First-principles data

With evGW0, we obtain for beta-NaFeO2-type ZnGeN<sub>2</sub> a theoretical band gap of 3.72 eV. In experiments on it, the band gap is 3.2 eV.
Calculations on calcium aluminum oxide (Ca<sub>12</sub>Al<sub>14</sub>O<sub>33</sub>) [I-4, tetragonal] (start: r²SCAN) with GW (G0W0 from r²SCAN) yield a theoretical band gap of 4.02 eV. In the lab, Ca12Al14O33 (I-43d) shows a band gap of 6.5 eV (undoped insulator, to cage conduction band).
With r²SCAN, we obtain for niobium nickel boride (NbNiB<sub>2</sub>) [Pnma, orthorhombic] a theoretical band gap of 0.00 eV.
Calculations on Ga<sub>36</sub>TeSe<sub>35</sub> [P3m1, trigonal] with HSE06+D3 yield a theoretical band gap of 1.72 eV.
Calculations on Cu2ZnSnTe2Se2 [C2] with HSE06 with spin-orbit coupling yield a theoretical band gap of 0.45 eV.
Calculations on AgAlSnS4 [I-4] with an optimally tuned hybrid with spin-orbit coupling yield a theoretical band gap of 3.31 eV.
Calculations on antifluorite Li<sub>2</sub>O with HSE06 yield a theoretical band gap of 6.66 eV. Measurements on Li2O (Fm-3m) find an optical gap of 6.6 eV (optical absorption).
With HSE06, we obtain for La<sub>3</sub>CuSiS<sub>7</sub> [P6<sub>3</sub>, hexagonal] a theoretical band gap of 2.66 eV.
With LDA, we obtain for half-Heusler YAuPb a theoretical band gap of 0.00 eV.
With r²SCAN+rVV10, we obtain for B3 MgO a theoretical band gap of 4.31 eV. Measurements on MgO (rock salt, Fm-3m) find a band gap of 7.83 eV.
With HSE06, we obtain for silver tantalum sulfide (AgTaS<sub>3</sub>) [Cmcm, orthorhombic] a theoretical band gap of 0.39 eV.
With r²SCAN, we obtain for hafnium titanium nitride (Hf<sub>2</sub>TiN) [R-3m, rhombohedral] a theoretical band gap of 0.00 eV.